We ran LDA on disilicon dinitride oxide(010) surface [Cmc21, no. 36] (slab thickness = 11.1 Å) and found that its IP is 6.7 eV.

We ran PBE on a two-dimensional structure of CdMgCl4 and found that its IP is 8.0 eV.

We ran PBE on In5As2Sb3(100) surface [I-4m2, no. 119] (slab thickness = 4.6 Å) and found that its IP is 4.8 eV.

When InGa5P3As3(10-10) surface [P31m, no. 157] (slab thickness = 18.1 Å) is calculated with PW91, the IP is 5.0 eV.

We ran LDA on the (110) surface of Hg2SSe [Pmc21] (11.0 Å film) and found that its IP is 5.6 eV.

We ran HSE06@PBE on a (11-20)-oriented film of GaAlN2 (approximately 8 Å thick) and found that its IP is 6.6 eV.

We ran r2SCAN+D3(BJ) on a two-dimensional structure of Ga2SeS [P63mc, no. 186] (N = 2 layers) (remark: doubtful) and found that its IP is 5.7 eV.

We ran HSE06@PBE on GaAlP2(010) surface [Pmc21, no. 26] (slab thickness = 13.3 Å) and found that its IP is 5.9 eV.

We ran PBEsol on the (110) surface of γ-CuBr [F-43m] (4.0 Å film) and found that its IP is 4.7 eV.

When a two-dimensional structure of rhombohedral chromic bromide (N = 2 layers) is calculated with LDA, the IP is 6.2 eV.

We ran r2SCAN on a sheet of TiSn2Se6 [C2/m] (1 layer) and found that its IP is 5.8 eV.

As measured, Li3Sb (α, Na3As type, P63/mmc) has an ionisation energy of 3.9 eV (photoemissive threshold). We ran PBE0@PBE on hexagonal trilithium antimonide(0001) surface (slab thickness = 12.5 Å) and found that its IP is 3.8 eV.

When β-potassium bismuth disulfide(11-20) surface (slab thickness = 8.2 Å) is calculated with r2SCAN+rVV10, the IP is 4.6 eV.

We ran HSE06@PBE on lithium gallium disulfide(100) surface [Pmn21, no. 31] (slab thickness = 5.7 Å) and found that its IP is 6.9 eV.

We ran HSE06 on the (100) surface of TiBrCl [P4/nmm] (6.9 Å film) and found that its IP is 5.6 eV.

We ran PBE on GaAl2As2P(010) surface [Cm, no. 8] (slab thickness = 8.0 Å) and found that its IP is 5.4 eV.

We ran PBE+D3(BJ) on a two-dimensional structure of Hf3ZrS4Se4 [Pm, no. 6] (N = 2 layers) and found that its IP is 5.8 eV.

We ran PBE on GeZrO4(010) surface [P21/m, no. 11] (slab thickness = 3.7 Å) and found that its IP is 7.6 eV.

When YScInN3(010) surface [Imm2, no. 44] (slab thickness = 7.0 Å) is calculated with optB88-vdW, the IP is 4.1 eV.

When the (001) surface plane of sodium hexafluoroarsenate(V) [Fm-3m, no. 225] (slab thickness = 12.1 Å) is calculated with PBEsol+D3, the IP is 9.5 eV.

We ran PBEsol on a two-dimensional structure of silicon monoarsenide and found that its IP is 5.4 eV.

We ran HSE06@PBE on GeSiN2O(001) surface [P21, no. 4] (slab thickness = 4.8 Å) and found that its IP is 7.4 eV.

When a sheet of monoclinic InSe [C2/m] (4 layers) is calculated with LAK, the IP is 5.7 eV.

We ran PBE on Al2B3N5(100) surface [C2, no. 5] (slab thickness = 9.4 Å) and found that its IP is 5.7 eV.

Measurements on the (110) surface of CdTe (F-43m) find an ionisation energy of 5.78 eV ((110) face). We ran PBEsol on sphalerite-type cadmium(II) telluride(110) surface (slab thickness = 13.8 Å) and found that its IP is 5.3 eV.

We ran PBE on a sheet of Ga3TeS2 and found that its IP is 5.7 eV.

We ran r2SCAN on a two-dimensional structure of Mo2Te3S [Cm, no. 8] (N = 3 layers) (remark: doubtful) and found that its IP is 4.0 eV.

We ran HSE06 on SrCaTi2O6(100) surface [I-42m, no. 121] (slab thickness = 5.4 Å) and found that its IP is 6.6 eV.

When a (110)-oriented film of ScInN2 (approximately 9 Å thick, {100} in cubic notation, with aluminum replacing the outermost scandium) is calculated with PBEsol, the IP is 4.4 eV.

Experiment gives AlN (P63mc) an ionisation energy of 9.5 eV (air-exposed epitaxial film, unchanged after sputter and anneal, synchrotron ARUPS). When wurtzite aluminium nitride(10-10) surface [P63mc, no. 186] (slab thickness = 5.4 Å) is calculated with HSEsol, the IP is 6.6 eV.

When the (11-20) surface of SrCa4S5 [R-3m] (6.1 Å film) is calculated with optB88-vdW, the IP is 3.8 eV.

We ran r2SCAN on NaSnP(11-20) surface [P63mc, no. 186] (slab thickness = 5.8 Å) and found that its IP is 4.4 eV.